Calculated properties

In₄TeSeS₂ (Cm) by DFT-LDA → calculated band gap Eg 0.40 eV
NiAl₄Ge (P4/mmm) by PBEsol+DMFT → calculated band gap Eg 0.00 eV
SO2Cl2 (Fdd2), at 6 GPa by SOGGA → calculated band gap Eg 3.91 eV
Nb₃WO₈ (Pm-3m), +0.8% strain applied along the [111] axis by vdW-DF-cx → calculated band gap Eg 0.00 eV
Cd₂ZnS₂Te (Imm2) by SCAN0 → calculated band gap Eg 2.23 eV
SrMn₂Bi₂ (I4/mmm), under an applied pressure of 0.5 GPa by PBEsol+DMFT → calculated band gap Eg 0.00 eV
In2Ga2AsSb3 (Pmm2), -2% biaxial strain in the (100) plane by r2SCANh → calculated band gap Eg 0.33 eV
zircon-type LuPO₄ (I4₁/amd), under an applied pressure of 6 GPa by HSE06 hybrid DFT → calculated band gap Eg 8.32 eV; vs measured: LuPO4 (I41/amd) at ambient pressure: band gap 8.27 eV (approximate value)
B₃N₂P (I-4m2), (110)-plane biaxial strain: -1.5% by HSE06 hybrid DFT → calculated band gap Eg 2.21 eV
BaAgZn2 (R3m) by HSE06 hybrid DFT → calculated band gap Eg 0.00 eV
ScGe (Cmcm), (001)-plane biaxial strain: +1.6% by HSE06 hybrid DFT → calculated band gap Eg 0.00 eV
CaVO₃ (R-3c) by HSE06 hybrid DFT (remark: doubtful: a missing or small moment may come from starting with too little spin, or none) → calculated band gap Eg 0.00 eV
MgZn3S4 (R3m), on the lattice of MgZn3Se4 by B1WC → calculated band gap Eg 2.61 eV; vs measured: Zn0.75Mg0.25S (alloy, P63mc): band gap 3.95 eV (film, 300 K, optical transmission)
Ca₄Rh₂NiPdZn₂ (Cm) by HSEsol → calculated band gap Eg 0.00 eV
NbCr₇ (I4/mmm) by HSE06 hybrid DFT → calculated band gap Eg 0.00 eV
K₃ClBr₂ (P-3m1) by HSE06 hybrid DFT → calculated band gap Eg 5.64 eV
Ag₂AsS₃ (Imm2), (100)-plane biaxial strain: -3% by r2SCAN meta-GGA → calculated band gap Eg 0.00 eV
Al₄Ga₄P₃As₄Sb (Pm) by GW (G0W0 from r2SCAN) → calculated band gap Eg 1.47 eV
InGaAl2P2Sb2 (P2) by HSE06 hybrid DFT → calculated band gap Eg 0.95 eV
K₂SrMgP₂ (P-4m2), constrained to the K₂CaMgP₂ lattice by HSE06 hybrid DFT → calculated band gap Eg 2.22 eV
Cs2ZnCl4F (P4/mmm) by HSE06 hybrid DFT → calculated band gap Eg 0.00 eV
β-PtO₂ (Pnnm), -1.5% strain applied along the [001] axis by HSE06 hybrid DFT → calculated band gap Eg 1.89 eV; vs measured: PtO2 (P-3m1): band gap 1.8 eV (nanostructure, quoted from Jin et al.)
ReIr₅ (Cmmm), (001)-plane biaxial strain: -1.5% by HSEsol → calculated band gap Eg 0.00 eV
AlSb₃S₂Se₄ (Cm) by HSE06 hybrid DFT → calculated band gap Eg 1.87 eV